Simulation summary

When TiAu6Sn (C2/m) (+0.75% biaxial strain in the (001) plane) is calculated with MACE-MPA-0 (machine-learned potential) (remark: doubtful: it relaxed to a cell whose proportions differ from the given one's by over 8%), the atomic volume is 18.7 Å^3/atom.
We ran r²SCAN on cubic SrBaHfVO6 (#216) and found that its atomic volume is 12.9 Å^3/atom.
When tetragonal V5Cr3 (#123) (+2% uniaxial strain along [110]) is calculated with PET-OMat-S (machine-learned potential), the atomic volume is 12.7 Å^3/atom.
When rhombohedral Ba3La4O9 (#146) is calculated with MACE-MPA-0 (machine-learned potential), the atomic volume is 20.1 Å^3/atom.
We ran HSE12s on hexagonal ScIn3C3 (#194) and found that its atomic volume is 15.2 Å^3/atom.
Experiment gives CBr2Se4 (Pna21) a volume of 26.82 Å³/atom (diffraction). We ran rVV10 on orthorhombic CBr2Se4 (#33) and found that its atomic volume is 27.0 Å^3/atom.
When tetragonal CaIn2Te4 (#97) (-4.5% biaxial strain in the (001) plane) is calculated with PBEsol, the atomic volume is 30.2 Å^3/atom.
When Ta3Pd (Cmmm) is calculated with r²SCAN, the atomic volume is 17.1 Å^3/atom.
When Cu4CdHgBr8 (Amm2) is calculated with GFN1-xTB (tight binding), the atomic volume is 28.0 Å^3/atom.
When AgCu4NiSn2 (Pm) (+2% biaxial strain in the (010) plane) is calculated with WC, the atomic volume is 14.9 Å^3/atom.
We ran CHGNet 0.3.0 (machine-learned potential) on orthorhombic W3MoO12 (#25) (at 8 GPa) and found that its atomic volume is 13.8 Å^3/atom.
When monoclinic C4H4As8 (#14) (at 2 GPa) is calculated with rVV10, the atomic volume is 16.6 Å^3/atom.